First-principles data

r²SCAN run on Pb3Ru4Mn (#139) finished: density of states N(E) averaged over approximately EF ± 0.4 eV = 0.612 states/eV per atom, G_Hill = 51.48 GPa, Young's modulus (Voigt–Reuss–Hill average) = 139.8 GPa, Γ-point frequency of the computational cell's topmost phonon branch = 206.4 cm^-1, highest spin magnetic moment among all atomic sites = 4.054 Bohr magnetons, isotropic Poisson ratio (VRH) = 0.358
TM run on AlFeMn2 (#225) (remark: not the ground state) finished: V/N = 12 Å³/atom
GGA-PBEsol run on antifluorite Mg2Ge (#225), -1% (111) biaxial strain finished: V/N = 21 Å³/atom
HSE run on MoAs2 (#12), +2.4% (001) biaxial strain finished: density of states N(E) averaged over approximately EF ± 0.2 eV = 0.280 states/eV per atom
PET-OMAD-S (machine-learned potential) run on Cd6SSe3Te2 (#156) finished: K0 = 63 GPa
SevenNet-l3i5+D3(BJ) (machine-learned potential) run on Y2SrBaO5 (#2), P-1-type order, 100% pairs of dissimilar atoms finished: K0 = 103 GPa
rVV10 run on Mn2NbTe6 (#12), cell parameters taken from NbTi2Te6 finished: ⟨dNN⟩ = 2.712 Å, average nearest-neighbor distance at the 6-coordinate Mn site = 2.710 Å
GGA-PBEsol run on ZnNi2Sc2 (#71), under 4 GPa finished: computed VBM–CBM gap = 0.0 eV
GFN1-xTB (tight binding) run on SnGe2C4Si (Ama2) finished: total energy with respect to the I-4-ordered phase = 6.368 meV/atom
GGA-PBEsol run on GaCr (#221), +0.8% strain applied along the [111] axis finished: magnetic moment per atom = 0.0 μB/atom
optPBE-vdW run on Sn6CuPd (#148) finished: computed VBM–CBM gap = 0.0 eV
HSE06+D3 run on bcc Ar finished: computed VBM–CBM gap = 10.2 eV; vs experiment: Ar (solid): band gap 14.2 eV (direct)
GGA-PBEsol run on PdZrSr2O6 (#225) (remark: doubtful: two programs disagree under PBEsol) finished: directional harmonic mean hole mass ⟨1/mh*⟩⁻¹ = 1.991 m0
PET-OMat-S (machine-learned potential) run on La2FeIr4Ge3 (P-4m2) (remark: not the ground state) finished: C44 = 54.06 GPa, isotropic Poisson ratio (VRH) = 0.338, polycrystalline longitudinal sound velocity = 4.221 km s⁻¹, vt (polycrystal) = 2.087 km s⁻¹, Debye temperature derived from elastic moduli = 262.7 K
r²SCAN run on Zn4Cd2S5Te (#143), -3% (0001) biaxial strain finished: directional harmonic mean hole mass ⟨1/mh*⟩⁻¹ = 0.414 m0, E_strained − E_unstrained = 17.56 meV/atom, average in-plane stress (tensile positive) = -4.058 GPa
r²SCAN run on CdAg2SiS2Se2 (#5), (001) biaxial strain, ε∥ = +1.6%, ε⊥ = 0 finished: CBM effective mass = 0.16 m0
WC run on BAl2P2As (#156) finished: formation energy = -0.3 eV per atom
HSE run on Sn2MnO2Cl2 (#12), uud spin arrangement finished: computed VBM–CBM gap = 3.3 eV
PET-OMat-S (machine-learned potential) run on NbPSe (#129) finished: formation energy = -0.6 eV per atom
GLLB-SC run on cubic PbCsF3 (#221) finished: directional harmonic mean hole mass ⟨1/mh*⟩⁻¹ = 0.434 m0
PBEsol+DMFT run on CuCo4Ti (#216) finished: largest long-lived d-shell local moment in the paramagnetic state = 0.466 Bohr magnetons, largest unscreened (instantaneous) d-shell local moment = 1.622 Bohr magnetons, mass enhancement m*/m = 1.786
MS-PBEl run on Ru2DySi2 (#139) finished: density of states N(E) averaged over approximately EF ± 0.2 eV = 1.342 states/eV per atom, spin polarization near EF = -61.39 %, highest spin magnetic moment among all atomic sites = 4.564 Bohr magnetons; vs experiment: ordered moment 10 μB (for Dy, 1.6 K, neutron diffraction)
GGA-PBEsol run on ordered AlP0.2Sb0.8 (#160), (0001) biaxial strain, ε∥ = +1.5%, ε⊥ = 0 (remark: doubtful: the gap is so narrow that the bands may be inverted) finished: directional harmonic mean hole mass ⟨1/mh*⟩⁻¹ = 0.173 m0
GGA-PBEsol run on Co4WTa (#164) finished: density of states N(E) averaged over approximately EF ± 0.4 eV = 1.462 states/eV per atom, G_Hill = 130.5 GPa, C11 = 513.1 GPa, C12 = 199.3 GPa, C13 = 182.3 GPa, C33 = 508.1 GPa
GGA-PBEsol run on Ni15CoFe4 (#123), -1% strain applied along the [110] axis finished: magnetic moment per atom = 1.1 μB/atom
GGA-PBEsol run on In8CuAgNi2 (#89) finished: lowest optical phonon frequency at Γ (imaginary shown as negative) = 58.47 cm^-1
GGA-PBEsol run on KSbF6 (#148) (remark: doubtful; without LO-TO splitting) finished: highest Γ-point phonon frequency = 615 cm^-1
r²SCAN run on Pt7Cr (#139), -3% strain applied along the [001] axis finished: V/N = 15 Å³/atom
PBEsol+DMFT run on YCo2P2 (I4/mmm) finished: largest long-lived d-shell local moment in the paramagnetic state = 0.335 Bohr magnetons, largest unscreened (instantaneous) d-shell local moment = 1.374 Bohr magnetons, mass enhancement m*/m = 1.603
GGA-PBEsol run on TaFeBa2O6 (#123), -1.6% (001) biaxial strain (remark: not the ground state) finished: V/N = 13 Å³/atom
r²SCAN run on Y2HoO4I (#123), cell parameters taken from HoBi2O4I finished: highest spin magnetic moment among all atomic sites = 3.891 Bohr magnetons
GGA-PBEsol run on Pd4Pt3Fe4Mn (#47) (remark: not the ground state; doubtful: it relaxed to a cell whose proportions differ from the given one's by over 8%) finished: K0 = 197 GPa